lithium metagallate (110) (I-42d, tetragonal), 6.3 Å thin film | hybrid DFT (HSE06) | calculated band gap E_g 4.4 eV [measured: LiGaO2 (Pna21): optical gap 5.6 eV (at an unstated temperature, on a sample made by ion exchange)]
PdGaF6 (010) (P-1, triclinic), 3.7 Å thin film | hybrid DFT (HSE06) (remark: doubtful: it includes the strain energy of another functional's geometry) | surface energy γ 0.5 J/m2
YMoN3 (P21/m), (010) surface, 7.3 Å film | optB86b-vdW (remark: doubtful: it includes the strain energy of another functional's geometry) | surface energy γ 1.3 J/m2
Li2ZnSiS4 (I-4) | hybrid DFT (HSE06) | cell parameter a 5.551 Å | cell length c 10.10 Å | crystal density 2.514 g/cm^3 | average nearest-neighbor distance 2.236 Å | separation of the closest pair of atoms 2.132 Å
lead palladium oxide (Imma, orthorhombic), point defect Ni_Pd, 1 out of 8 | hybrid DFT (HSE06) | electronic density of states near the Fermi level (within about 0.4 eV) 0.003 states/eV per atom
NiAuSnBi (P3m1, trigonal) | DFT (r2SCAN) | calculated band gap E_g 0.0 eV
ordered Mg0.25Cd0.375Zn0.375S (Pm, monoclinic), point defect V_Cd (q = 0) (site 1 of 3), calculated in a cell of 32 atoms | DFT-PBEsol (remark: doubtful: the moment doesn't fit the electron count, so bands are partly filled on this k-mesh) | total spin magnetic moment of the cell 1.035 Bohr magnetons | largest atomic spin magnetic moment 0.183 Bohr magnetons
YGaN2 (11-20) (P3m1, trigonal), 5.3 Å thin film | DFT-PBEsol | ionization energy 3.8 eV
NiAlS2 (110) (I-42d, tetragonal), 3.7 Å thin film | HSEsol | calculated band gap E_g 2.8 eV
ordered Ge0.5Si0.5O2 (P-421m, tetragonal), point defect V_Si (q = 0), calculated in a cell of 24 atoms | DFT (r2SCAN) | total spin magnetic moment of the cell 3.994 Bohr magnetons | largest atomic spin magnetic moment 0.571 Bohr magnetons
TaNb2P3 (Cm, monoclinic), point defect Nb_Ta (q = 0) (site 2 of 2), calculated in a cell of 48 atoms | N12 | calculated HOMO-LUMO gap 0.000 eV
TiPtS3Se (Cm, monoclinic), point defect V_Pt (q = 0), calculated in a cell of 36 atoms | r2SCAN+D3(BJ) | average outward relaxation of the first-neighbor shell around the defect -0.181 Å | maximum host-atom displacement Δr_max 1.293 Å
Ti2NbC (C2/m, monoclinic) | PET-OMat-S (machine-learned potential) | formation energy -0.4 eV per atom
Mg3Zn8Al (R3m, rhombohedral), point defect Ge_Al, 1 out of 4 | hybrid DFT (HSE06) (remark: doubtful: it includes the strain energy of another functional's geometry) | substitution energy E_sub 0.2 eV
AgF (P63/mmc), Hg substituting for Ag, 1 in 18 | DFT-PBEsol | electronic density of states near the Fermi level (within about 0.4 eV) 0.064 states/eV per atom
BeCdSe2 (010) (Pna21, orthorhombic), 11.9 Å thin film | DFT-PBEsol | electron affinity (EA) 3.7 eV
HfNbCN (P3m1), (11-20) surface, 6.2 Å film | DFT-PBEsol | surface energy γ 3.2 J/m2
cadmium(II) telluride (001) (Pnma, orthorhombic), 11.5 Å thin film | DFT-PBEsol | surface energy γ 0.2 J/m2
Ti2NbAl9 (I4/mmm, tetragonal), point defect Nb_Ti (q = 0), calculated in a cell of 48 atoms | hybrid DFT (HSE06) | electronic density of states near the Fermi level (within about 0.4 eV) 0.257 states/eV per atom
VRh2Ga (I4/mmm), neutral Ga-on-V antisite, 32-atom cell | BLYP | electronic density of states near the Fermi level (within about 0.4 eV) 0.804 states/eV per atom | near-E_F spin polarization 30.12 % | total spin magnetic moment of the cell 3.031 Bohr magnetons | largest atomic spin magnetic moment 0.652 Bohr magnetons
Au3Ag3Al2 (P-62m, hexagonal), point defect Cu_Au, 1 out of 9 | r2SCAN-L (remark: doubtful: it includes the strain energy of another functional's geometry) | substitution energy E_sub 0.4 eV
Ti2MnRh2CoAl2 (P-4m2, tetragonal), point defect Ni_Co, 1 out of 4 | HISS (remark: doubtful: the average over energy may be far from the value at the Fermi level itself, and can even change the other way) | electronic density of states near the Fermi level (within about 0.4 eV) 0.125 states/eV per atom
ordered InAs0.2Sb0.8 (010) (Cm, monoclinic), 4.6 Å thin film | DFT (r2SCAN) | surface energy γ 0.4 J/m2
MnRu3Ir2 (P2/m, monoclinic) | vdW-DF-C09 (remark: doubtful: it includes the strain energy of another functional's geometry) | formation energy 0.0 eV per atom